{"formula": "rocksalt CaSe", "sg": "Fm-3m, No. 225", "case": "at 300 K", "xc": "r2SCAN+rVV10", "lattice thermal conductivity [W/(m K)]": 18, "isotopically pure lattice thermal conductivity [W/(m K)]": 20, "lattice thermal conductivity in 100 nm grains [W/(m K)]": 11, "lattice thermal diffusivity [mm²/s]": 12, "isochoric heat capacity [MJ/(m³ K)]": 1.53, "heat capacity weighted anharmonic linewidth percent of frequency": 0.77}
{"formula": "triclinic MgAl2TeSe3", "sg": "P1, No. 1", "case": "at 300 K", "xc": "r2SCAN+rVV10", "lattice thermal conductivity [W/(m K)]": 7.3, "isotopically pure lattice thermal conductivity [W/(m K)]": 7.5, "lattice thermal conductivity in 100 nm grains [W/(m K)]": 3.9, "lattice thermal diffusivity [mm²/s]": 5.2, "isochoric heat capacity [MJ/(m³ K)]": 1.40, "heat capacity weighted anharmonic linewidth percent of frequency": 0.75}
{"formula": "orthorhombic Ag2FeSnSe4", "sg": "Pmn21, No. 31", "case": "at 300 K", "xc": "r2SCAN+rVV10", "lattice thermal conductivity (a) [W/(m K)]": 0.89, "lattice thermal conductivity (b) [W/(m K)]": 0.57, "lattice thermal conductivity (c) [W/(m K)]": 0.74}
{"formula": "tetragonal Gd2VO4(AsO4)", "sg": "I-4m2, No. 119", "case": "at 600 K", "xc": "r2SCAN meta-GGA", "lattice thermal conductivity [W/(m K)]": 4.2, "isotopically pure lattice thermal conductivity [W/(m K)]": 4.2, "lattice thermal conductivity in 100 nm grains [W/(m K)]": 3.3, "lattice thermal diffusivity [mm²/s]": 1.5, "isochoric heat capacity [MJ/(m³ K)]": 2.76, "heat capacity weighted anharmonic linewidth percent of frequency": 3.6}
{"formula": "orthorhombic Ca2BN2Cl", "sg": "Pnma, No. 62", "case": "at 300 K", "xc": "r2SCAN meta-GGA", "lattice thermal conductivity (a) [W/(m K)]": 3.0, "lattice thermal conductivity (b) [W/(m K)]": 6.0, "lattice thermal conductivity (c) [W/(m K)]": 2.9}
{"formula": "orthorhombic BaGd2ZnO5", "sg": "Pnma, No. 62", "case": "at 300 K", "xc": "r2SCAN meta-GGA", "lattice thermal conductivity (a) [W/(m K)]": 2.5, "lattice thermal conductivity (b) [W/(m K)]": 3.5, "lattice thermal conductivity (c) [W/(m K)]": 2.8}
{"formula": "tetragonal Zn5In2S8", "sg": "I-4m2, No. 119", "case": "at 600 K", "xc": "r2SCAN meta-GGA", "lattice thermal conductivity (a) [W/(m K)]": 4.3, "lattice thermal conductivity (b) [W/(m K)]": 4.3, "lattice thermal conductivity (c) [W/(m K)]": 4.7}
{"formula": "Sr4SbNTe", "sg": "Cmcm", "case": "at 600 K", "xc": "r2SCAN+rVV10", "lattice thermal conductivity (a) [W/(m K)]": 1.2, "lattice thermal conductivity (b) [W/(m K)]": 0.67, "lattice thermal conductivity (c) [W/(m K)]": 1.2}
{"formula": "CrB-type NiB", "case": "at 600 K", "xc": "r2SCAN meta-GGA", "remark": "metallic, and in good metals electrons carry most of the heat; by r2SCAN, their part is 75 W/(m K) at 300 K; the lattice part leaves out scattering by electrons, so may be too high", "lattice thermal conductivity [W/(m K)]": 10, "isotopically pure lattice thermal conductivity [W/(m K)]": 10, "lattice thermal conductivity in 100 nm grains [W/(m K)]": 7.5, "lattice thermal diffusivity [mm²/s]": 2.1, "isochoric heat capacity [MJ/(m³ K)]": 4.81, "heat capacity weighted anharmonic linewidth percent of frequency": 2.5}
{"formula": "tetragonal HfTi2Pt4Sb4", "sg": "I-42m, No. 121", "case": "at 600 K", "xc": "r2SCAN meta-GGA", "lattice thermal conductivity (a) [W/(m K)]": 4.7, "lattice thermal conductivity (b) [W/(m K)]": 4.7, "lattice thermal conductivity (c) [W/(m K)]": 4.7}
{"formula": "orthorhombic Ca3Se2S", "sg": "Immm, No. 71", "case": "at 600 K", "xc": "r2SCAN+rVV10", "lattice thermal conductivity [W/(m K)]": 5.4, "isotopically pure lattice thermal conductivity [W/(m K)]": 5.5, "lattice thermal conductivity in 100 nm grains [W/(m K)]": 3.6, "lattice thermal diffusivity [mm²/s]": 3.3, "isochoric heat capacity [MJ/(m³ K)]": 1.65, "heat capacity weighted anharmonic linewidth percent of frequency": 2.2}
{"formula": "MnAl2Se3S", "sg": "P1", "case": "at 300 K", "xc": "r2SCAN meta-GGA", "lattice thermal conductivity [W/(m K)]": 7.6, "isotopically pure lattice thermal conductivity [W/(m K)]": 7.7, "lattice thermal conductivity in 100 nm grains [W/(m K)]": 3.7, "lattice thermal diffusivity [mm²/s]": 4.9, "isochoric heat capacity [MJ/(m³ K)]": 1.53, "heat capacity weighted anharmonic linewidth percent of frequency": 0.98}
{"formula": "orthorhombic AgCoPdO4", "sg": "Imma, No. 74", "case": "at 600 K", "xc": "r2SCAN+U", "lattice thermal conductivity [W/(m K)]": 4.8, "isotopically pure lattice thermal conductivity [W/(m K)]": 4.9, "lattice thermal conductivity in 100 nm grains [W/(m K)]": 3.9, "lattice thermal diffusivity [mm²/s]": 1.4, "isochoric heat capacity [MJ/(m³ K)]": 3.39, "heat capacity weighted anharmonic linewidth percent of frequency": 2.1}
{"formula": "CuSbTe2", "sg": "Pnma", "case": "at 300 K", "xc": "r2SCAN+rVV10", "lattice thermal conductivity [W/(m K)]": 1.5, "isotopically pure lattice thermal conductivity [W/(m K)]": 1.5, "lattice thermal conductivity in 100 nm grains [W/(m K)]": 1.0, "lattice thermal diffusivity [mm²/s]": 1.0, "isochoric heat capacity [MJ/(m³ K)]": 1.41, "heat capacity weighted anharmonic linewidth percent of frequency": 2.7, "experiment": "CuSbTe2 (phase not stated): thermal conductivity 1.34 W/(m K)"}
{"formula": "hexagonal Ca3C3Se", "sg": "P-6m2, No. 187", "case": "at 300 K", "xc": "r2SCAN meta-GGA", "lattice thermal conductivity (a) [W/(m K)]": 2.0, "lattice thermal conductivity (b) [W/(m K)]": 2.0, "lattice thermal conductivity (c) [W/(m K)]": 2.2}
{"formula": "rhombohedral KErS2", "sg": "R-3m, No. 166", "case": "at 600 K", "xc": "r2SCAN+rVV10", "lattice thermal conductivity (a) [W/(m K)]": 3.0, "lattice thermal conductivity (b) [W/(m K)]": 3.0, "lattice thermal conductivity (c) [W/(m K)]": 1.6}
{"formula": "NbP2O7", "sg": "P21", "case": "at 600 K", "xc": "r2SCAN meta-GGA", "lattice thermal conductivity (a) [W/(m K)]": 1.6, "lattice thermal conductivity (b) [W/(m K)]": 1.3, "lattice thermal conductivity (c) [W/(m K)]": 1.4}
{"formula": "rhombohedral CdGa4As4Se", "sg": "R3m, No. 160", "case": "at 600 K", "xc": "r2SCAN meta-GGA", "lattice thermal conductivity [W/(m K)]": 5.0, "isotopically pure lattice thermal conductivity [W/(m K)]": 5.0, "lattice thermal conductivity in 100 nm grains [W/(m K)]": 3.6, "lattice thermal diffusivity [mm²/s]": 2.9, "isochoric heat capacity [MJ/(m³ K)]": 1.71, "heat capacity weighted anharmonic linewidth percent of frequency": 2.0}
{"formula": "tetragonal In2AlSb3", "sg": "I-4m2, No. 119", "case": "at 300 K", "xc": "r2SCAN+rVV10", "lattice thermal conductivity (a) [W/(m K)]": 14, "lattice thermal conductivity (b) [W/(m K)]": 14, "lattice thermal conductivity (c) [W/(m K)]": 7.7}
{"formula": "β-Tm2Si2O7", "case": "at 600 K", "xc": "r2SCAN meta-GGA", "lattice thermal conductivity (a) [W/(m K)]": 5.3, "lattice thermal conductivity (b) [W/(m K)]": 3.2, "lattice thermal conductivity (c) [W/(m K)]": 4.2}
{"formula": "tetragonal Sr3AlHO4", "sg": "I4/mcm, No. 140", "case": "at 300 K", "xc": "r2SCAN meta-GGA", "lattice thermal conductivity (a) [W/(m K)]": 2.0, "lattice thermal conductivity (b) [W/(m K)]": 2.0, "lattice thermal conductivity (c) [W/(m K)]": 2.2}
{"formula": "Ti3Pt4Sb4", "sg": "I-42m", "case": "at 600 K", "xc": "r2SCAN meta-GGA", "lattice thermal conductivity [W/(m K)]": 6.1, "isotopically pure lattice thermal conductivity [W/(m K)]": 6.1, "lattice thermal conductivity in 100 nm grains [W/(m K)]": 3.5, "lattice thermal diffusivity [mm²/s]": 3.2, "isochoric heat capacity [MJ/(m³ K)]": 1.91, "heat capacity weighted anharmonic linewidth percent of frequency": 0.98}
{"formula": "wurtzite BeS", "sg": "P63mc, No. 186", "case": "at 300 K", "xc": "r2SCAN meta-GGA", "lattice thermal conductivity [W/(m K)]": 120, "isotopically pure lattice thermal conductivity [W/(m K)]": 130, "lattice thermal conductivity in 100 nm grains [W/(m K)]": 47, "lattice thermal diffusivity [mm²/s]": 57, "isochoric heat capacity [MJ/(m³ K)]": 2.08, "heat capacity weighted anharmonic linewidth percent of frequency": 0.32}
{"formula": "hexagonal GaSe", "sg": "P-6m2, No. 187", "case": "at 300 K", "xc": "r2SCAN+rVV10", "lattice thermal conductivity (a) [W/(m K)]": 26, "lattice thermal conductivity (b) [W/(m K)]": 26, "lattice thermal conductivity (c) [W/(m K)]": 1.7, "experiment": "thermal conductivity 16.2 W/(m K) (single crystal, in the basal plane, 300 K, read from curves of Guseinov & Rasulov 1966), thermal conductivity 2 W/(m K) (single crystal, along c, 300 K, read from curves of Guseinov & Rasulov 1966)"}